First-principles data

fcc Ni by LDA → bulk modulus 261 GPa; vs experiment: bulk modulus 180 GPa (fcc, approximate value)
SnSiGe2 [R3m] by revPBE+SOC → E_f 0.1 eV per atom
rhombohedral Hg₂SeTe [R3m], pressurized to 6 GPa by PBE → computed electronic band gap 0.0 eV
orthorhombic ScNbZr₂F₆ [Amm2], pressurized to 6 GPa by rVV10 → computed electronic band gap 0.0 eV
cubic Sr₂FeCuO₆ [Fm3̄m] by CHGNet 0.3.0 (machine-learned potential) → cell volume per atom 12 Å³/atom
melonite (NiTe₂) by LDA → density of states within about 0.2 eV of the Fermi energy 0.558 states/eV per atom
orthorhombic Li₂HgGeO₄ [C222₁] by PBEsol → cell volume per atom 13 Å³/atom
monoclinic Sn₅Ge₃O₈ [Cm] by r2SCAN+rVV10 (remark: doubtful: the cell's symmetry or starting geometry may have kept it from a lower structure) → electron effective mass 0.39 m₀
VSnSe4 [P-3m1] by PBE+D3(BJ) → cell length a 3.648 Å, c lattice constant 11.63 Å, density 6.014 g/cm3, average nearest-neighbour interatomic distance 2.612 Å, shortest V–neighbor distance in the first coordination shell 2.545 Å, first-shell V bond distance (max.) 2.545 Å
rhombohedral BiRuAl₂O₆ [R3] by PBE → E_f -1.8 eV per atom
BiSb [P63/mmc] by PBE+D3(BJ) → cell volume per atom 32 Å³/atom
orthorhombic VCl₂I₂ [Cmmm] by rev-vdW-DF2 → largest local magnetic moment (spin contribution) 1.117 μ_B
tetragonal HfGeO₄ [P4̄2₁m], -1.2% equibiaxial strain in (001) by PBEsol → softest optical mode frequency at q = 0 (negative if unstable) 76.79 cm-1, ε∞ (isotropic average) 4.705, long-wavelength index of refraction (isotropic average) 2.169, linear birefringence (e-ray index minus o-ray index) 0.119
YMoSe3 [P3m1] by LDA → density of states within about 0.2 eV of the Fermi energy 0.890 states/eV per atom, spin polarization near the Fermi level -0.95 %, largest local magnetic moment (spin contribution) 0.093 μ_B
θ-Al₂O₃ [C2/m], [001] axis strained uniaxially by -2% by PBEsol → cell volume per atom 9 Å³/atom; vs experiment: unstrained Al2O3 (C2/m): volume 9.37 Å³/atom (diffraction)
tetragonal Pb₂ZrSnO₆ [P4/mmm] by WC (remark: doubtful: it includes the strain energy of another functional's geometry) → E_f -1.9 eV per atom
CsCl-type MgY, starting prototype: CsCl by revPBE → density of states within about 0.4 eV of the Fermi energy 1.073 states/eV per atom
tetragonal PbLa₂ZrO₆ [I4̄2m] by PBEsol → computed minimum direct energy gap 1.279 eV
CoCu [P-6m2], +1.6% biaxial strain in the (10-10) plane by PBE → cell volume per atom 12 Å³/atom
4H-C, [0001] axis strained uniaxially by -0.8% by rSCAN → computed electronic band gap 4.7 eV; vs experiment: unstrained C (phase not stated): band gap 5.51 eV (0 K, indirect)
trigonal HfO₂ [P3̄m1], +1.8% [112̄0]/[0001] shear strain by PBE+D3(BJ) → elastic strain energy 0.057 meV/atom, shear stress component 0.064 GPa
Y2Sc2GaN5 [R3m], -3% biaxial strain in the (0001) plane by SevenNet-l3i5 (machine-learned potential) → cell volume per atom 12 Å³/atom
rhombohedral InGaPAs [R3m] by HSE06 → computed minimum direct energy gap 1.146 eV
monoclinic GaB₄P₅ [Cm], +3.6% [001]/[010] shear strain by PBE → average nearest-neighbour interatomic distance 2.006 Å, shortest B–neighbor distance in the first coordination shell 1.961 Å, first-shell B bond distance (max.) 2.031 Å